When monoclinic Zr4PdPtNi2Si4 (Pm, no. 6) is calculated with HSE06 hybrid DFT, the enthalpy of formation is -1.0 eV/atom.

We ran GGA-PBEsol on monoclinic AgBiSiSe4 (C2, no. 5) (ordered, space group I-4) (remark: doubtful: the cells may differ in a second way, such as a distortion that only some of them made, so their differences needn't come from the stated change) and found that its calculated Eg is 0.6 eV.

When β-CoGa ((111) plane strained biaxially by +1.5%, remaining dimensions unchanged) is calculated with OFR2, the electronic DOS in a window of about ±0.2 eV centered on the Fermi energy is 0.708 states/eV per atom, the ⟨vF⟩ is 2.517 10⁵ m/s, the E(ε) − E(0) is 5.777 meV atom⁻¹ and the average in-plane stress (σxx + σyy)/2 (tensile > 0) is 6.777 GPa.

We ran TASK on orthorhombic B7N3P3As (Imm2, no. 44) and found that its calculated Eg is 0.6 eV.

We ran EAM (force field) on orthorhombic CoAu3Ni3 (Imm2, no. 44) and found that its Hill shear modulus is 31.13 GPa, its Young's modulus E in the Hill approximation is 87.16 GPa, its Poisson's ratio (Hill) is 0.400, its longitudinal sound speed in the polycrystalline material is 3.609 km/s, its polycrystalline transverse sound velocity is 1.474 km/s and its Debye temperature ΘD from the average sound velocity is 207.8 K.

When rhombohedral CsBiTe2 (R3m, no. 160) is calculated with GGA-PBEsol, the lowest ω_opt(Γ) (< 0 if imaginary) is 44.99 cm^-1.

We ran r2SCAN meta-GGA on tetragonal Pd9Ni2Au (P4/mmm, no. 123) (remark: doubtful) and found that its cell volume per atom is 15 Å^3/atom.

When rhombohedral CB4Cl6O (R3m, no. 160) (at p = 2 GPa) is calculated with DFT-LDA, the cell volume per atom is 17 Å^3/atom. Experimentally, CB4Cl6O (R3m) at ambient pressure has a volume of 22.69 Å³/atom (292 K, diffraction).

When monoclinic Ti5WC2 (Pm, no. 6) is calculated with GFN1-xTB (tight binding) (remark: doubtful), the cell volume per atom is 14 Å^3/atom.

We ran r2SCAN meta-GGA on A15 Nb3Si (Pm-3n, no. 223) (+1.6% strain applied along the [001] axis) and found that its cell volume per atom is 17 Å^3/atom. As measured, unstrained Nb3Si (Pm-3m) has a volume of 18.79 Å³/atom (diffraction).

We ran HSE06 hybrid DFT on tetragonal CuAl3P2S2 (P-4m2, no. 115) (with the lattice vectors of CuAl3P2Se2) and found that its calculated direct band gap is 2.378 eV, its Hill shear modulus is 40.48 GPa, its Young's modulus E in the Hill approximation is 98.40 GPa, its elastic tensor component C11 is 128.2 GPa, its elastic tensor component C12 is 14.94 GPa and its elastic tensor component C13 is 36.53 GPa.

When tetragonal CoPd7Si2 (I4/mmm, no. 139) is calculated with r2SCAN meta-GGA, the maximum local spin moment is 2.324 μ_B.

When MgSiB4 (P6/mmm) (on the lattice of MgAlB4) is calculated with r²SCAN+D3(BJ), the electronic DOS in a window of about ±0.2 eV centered on the Fermi energy is 0.139 states/eV per atom.

When orthorhombic C2H2N2S (Pnma, no. 62) (at p = 8 GPa) is calculated with r²SCAN+D3(BJ), the mass density is 2.043 g/cm³, the mean nearest-neighbor separation is 1.187 Å, the shortest H–neighbor distance in the first coordination shell is 1.010 Å, the longest H–neighbour distance in the first coordination sphere is 1.020 Å and the volume strain εV is -28.47 %.

When tetragonal AgAuZnSiS4 (I-4, no. 82) ((001) in-plane biaxial strain of -1%) is calculated with BLYP, the calculated direct band gap is 0.933 eV.

We ran r2SCAN meta-GGA on hexagonal TaW3Se8 (P-6m2, no. 187) (+2% strain applied along the [11-20] axis) and found that its electronic DOS in a window of about ±0.4 eV centered on the Fermi energy is 0.201 states/eV per atom.

When orthorhombic ordered Ti2PtSi1.5Ge0.5 (Amm2, no. 38) is calculated with MACE-MPA-0 (machine-learned potential) (remark: without LO-TO splitting), the highest phonon wavenumber at q = 0 (without LO–TO splitting) is 356 cm^-1.

When tetragonal FeNi4 (I4/m, no. 87) is calculated with GGA-PBEsol (remark: without LO-TO splitting), the highest phonon wavenumber at q = 0 (without LO–TO splitting) is 266 cm^-1.

We ran HSE06 hybrid DFT on BaSrHfS4 (Cmmm) (-0.5% biaxial strain in the (001) plane) and found that its longest S–neighbour distance in the first coordination sphere is 2.561 Å and its out-of-plane strain ε⊥ for the (001) orientation is 0.427 %.

When hexagonal TiSe2 (P6_3mc, no. 186) is calculated with r²SCAN+rVV10, the electronic DOS in a window of about ±0.2 eV centered on the Fermi energy is 0.267 states/eV per atom.

We ran DFT-LDA on cubic MnFe2Al (F-43m, no. 216) (remark: not the ground state; doubtful: the run may have ended in a false, metastable or unconverged electronic or spin state) and found that its total magnetic moment per atom is 0.5 μB/atom. Experiment gives MnFe2Al (Fm-3m) a saturation moment per atom of 0.295 μB (spontaneous magnetisation).

When Cs2LiRuC6N6 (Fm-3m) is calculated with AM05 (remark: doubtful: it includes the strain energy of another functional's geometry), the enthalpy of formation is -0.1 eV/atom.

When Au3Cu7 (C2/m) (+2.4% uniaxial strain along [100]) is calculated with BEEF-vdW, the electronic DOS in a window of about ±0.2 eV centered on the Fermi energy is 0.279 states/eV per atom.

We ran GGA-PBEsol on Cu2CoHfSe4 (I-42m) and found that its total magnetic moment per atom is 0.4 μB/atom.